RPBE run on CuGaF2Cl2 (space group P4mm) finished: density of states within about 0.2 eV of the Fermi level = 0.221 states/eV per atom
PBEsol run on tetragonal HfO2, at 12 GPa finished: lattice constant a = 3.503 Å, lattice constant c = 5.010 Å, density = 11.37 g/cm³, mean distance to the nearest neighbour = 2.054 Å, shortest distance from O to its first shell of neighbours = 2.054 Å, longest distance from O to its first shell of neighbours = 2.054 Å; vs experiment: HfO2 (phase not stated) at ambient pressure: density = 10.108 g/cm³ (X-ray diffraction)
PBEsol run on cubic BaSnO3 (space group Pm-3m) finished: calculated band gap = 0.69 eV; vs experiment: band gap = 3.1 eV (perovskite)
PET-OMAD-S (machine-learned potential) run on ZrCo6Ge6 (space group P6/mmm), -1.6% biaxial strain in the (11-20) plane finished: volume = 12.5 Å³ per atom; vs experiment: unstrained ZrCo6Ge6 (P6/mmm): volume = 13.32 Å³/atom (diffraction)